| Crystal | Symmetry | Case | Method | Remark | Result | experiment |
|---|---|---|---|---|---|---|
| CaYRh2 | P4/mmm | (110) surface, 4.8 Å film | HSE03 | doubtful: it includes the strain energy of another functional's geometry | γ_surf 1.08 J/m² | - |
| stannite-type Cu2HgSnSe4 | - | Sn-site Ge (GeSn), 1-in-4 replacement | r²SCANh | - | theoretical widest DOS gap near the Fermi level EF 0.251 eV; theoretical energy separation between the highest filled and lowest empty states 0.251 eV | undoped Cu2HgSnSe4 (stannite, I-42m): band gap 0.17 eV (300 K, direct) |
| MnCo | P-3m1 | - | HISS | - | theoretical band-gap energy 0.00 eV | - |
| RbSbTe2(11-20) slab | R3m | 6.7 Å thick | HSE06 | - | ionization potential (IP) 4.40 eV | - |
| Cu2In2Sb(100) slab | C2/m | 8.6 Å thick | LDA | doubtful: it includes the strain energy of another functional's geometry | γ_surf 0.62 J/m² | - |
| ordered SrMg0.5Zn0.5 | P4/mmm | - | HSE06 | - | E_form -0.09 eV/atom | - |
| YTe2 | - | (100)-oriented film, roughly 11 Å in thickness, outermost Te sites occupied by Se | PBEsol | doubtful | DOS near EF (about ±0.2 eV) 0.389 states/eV per atom | - |
| Ni3Fe(0001) slab | P6_3/mmc | 6.0 Å thick | SCAN+rVV10 | - | DOS near EF (about ±0.2 eV) 0.662 states/eV per atom; largest local spin magnetic moment μ_spin 3.211 μB | - |
| Rh2NiSn | Fm-3m | - | PBEsol | - | lattice parameter a 6.107 Å | a = 6.136 Å (diffraction) |
| ordered In0.5Ga0.125Al0.375N | Pm | In-site Sc (ScIn) (site 2 of 4), 1-in-8 replacement | LDA | - | theoretical widest DOS gap near the Fermi level EF 1.216 eV; theoretical energy separation between the highest filled and lowest empty states 1.216 eV | - |
| TiAl3 | C2/m | Ti-site Zr (ZrTi), 1-in-9 replacement | HSE06 | - | DOS near EF (about ±0.4 eV) 0.367 states/eV per atom | - |
| Hf3AuCu2Zn3 | P31m | neutral Zn vacancy (VZn), supercell size: 27 atoms, reference: pure elements | r²SCAN | - | defect formation energy 2.09 eV | - |
| Zn7SSe6 | Imm2 | neutral Zn vacancy (VZn) (site 2 of 4), supercell size: 28 atoms, reference: pure elements | SOGGA | - | defect formation energy 3.27 eV | - |
| Ta3Nb3W4Mo2 | I4/mmm | - | r²SCAN | - | DOS near EF (about ±0.4 eV) 0.732 states/eV per atom; mixing energy relative to Ta3W2Mo and Nb3W2Mo in the P4/mmm structure 0.019 meV/atom | - |
| Zr2TaSeS4Te | Cm | - | r²SCAN+D3(BJ) | - | density ρ 5.447 g cm⁻³; nearest-neighbor distance averaged over all atoms 2.556 Å; lattice parameter a 18.82 Å; lattice parameter b 3.617 Å; c 6.252 Å; conventional unit cell angle β 90.61 degrees | - |
| ordered Cd0.5Zn0.5S0.5Se0.5 | P3m1 | S-site Cl (ClS) (next to 4 Cd), Cl doping level: 25% | HSEsol | doubtful | total spin moment per cell 0.125 μB; largest local spin magnetic moment μ_spin 0.043 μB | - |